Simulation summary

Formula & Symmetry & System & Functional & Cell volume per atom [Å³/atom] & lab value \\
\hline
CoPdNi2N & P4/mmm & - & HSE12s & 11.6 & - \\
SrCaAgP & F-43m & - & HSE06 & 25.3 & - \\
LaPt2Al2 & I4/mmm & - & MS-PBEl & 19.6 & - \\
BaAlGaTe4 & P-42m & - & HISS & 35.4 & - \\
WPd2 & Immm & +1% biaxial strain in the (001) plane & HSE06 & 14.9 & - \\
Ti3Mo2Pt & P4/mmm & at 2 GPa & EAM (force field) & 16.2 & - \\
CdSe & P6222 & - & PBEsol & 24.9 & CdSe (P63mc): volume = 28.05 Å³/atom (diffraction) \\
CdZn2SSe2 & Cm & - & PET-OMAD-S (machine-learned potential) & 23.0 & - \\
Mg3Zn2S3Se2 & R3m & at 3 GPa & r²SCAN & 21.8 & - \\
beta-germanium(IV) nitride & - & -1% biaxial strain in the (10-10) plane & PET-OMat-S (machine-learned potential) & 12.5 & - \\
LaInAlSn & Pmmm & - & PBEsol & 24.7 & - \\
Ag2ZnSnS3Se & Cm & - & r2SCAN0 & 23.6 & - \\
rock-salt hafnium mononitride & - & - & HSE06 & 11.5 & volume = 11.53 Å³/atom (diffraction) \\
La2Zr2O5Te2 & I4/mmm & at 6 GPa & PBEsol & 18.7 & - \\
YGeS & P4/nmm & - & PBEsol & 20.2 & - \\
Hf2N2Se & P-3m1 & - & PET-OMat-S (machine-learned potential) & 15.1 & - \\